r²SCAN run on Ba3O9Sc4 in R-3 finished: volume = 14 Å³/atom
r²SCAN run on AsLi2Ni in P4/nmm finished: volume = 13 Å³/atom
r²SCAN run on AsB2RuZr4 in I4/mcm finished: volume = 16 Å³/atom
HSE06 run on Ca2Ge3O8 in C2/m finished: volume = 12 Å³/atom
r2SCAN+U run on Co2LaO8Sr3 in Amm2 finished: volume = 13 Å³/atom
r²SCAN run on AuNTi2 MAX phase finished: volume = 13 Å³/atom
r2SCAN+rVV10 run on dilithium metasilicate in Cmc21 finished: volume = 10 Å³/atom [observed: volume = 9.84 Å³/atom (diffraction)]
PBE run on PdTaTe5 in Cmcm finished: volume = 30 Å³/atom
PBEsol run on CsPbSb in Imm2 finished: volume = 39 Å³/atom
r²SCAN run on lithium metaborate in P41212 finished: volume = 7 Å³/atom [observed: LiBO2 (P21/c): volume = 9.26 Å³/atom (diffraction)]
r²SCAN run on niobium diantimonide in C2/m finished: volume = 23 Å³/atom [observed: volume = 22.25 Å³/atom (130 K, diffraction)]
r2SCAN+rVV10 run on bismuth scandium oxide in R3c finished: volume = 14 Å³/atom [observed: BiScO3 (C2): volume = 13.73 Å³/atom (diffraction)]
r²SCAN run on BiF2OTl in P21/m finished: volume = 20 Å³/atom
PBE run on CrF4Li in P21/c finished: volume = 11 Å³/atom
r2SCAN+rVV10 run on Tl2GeTe2 in R-3m finished: volume = 31 Å³/atom
r2SCAN+rVV10 run on F6GaLiRb2 in Fm-3m finished: volume = 13 Å³/atom [observed: F6GaLiRb2 (R-3m): volume = 14.17 Å³/atom (diffraction)]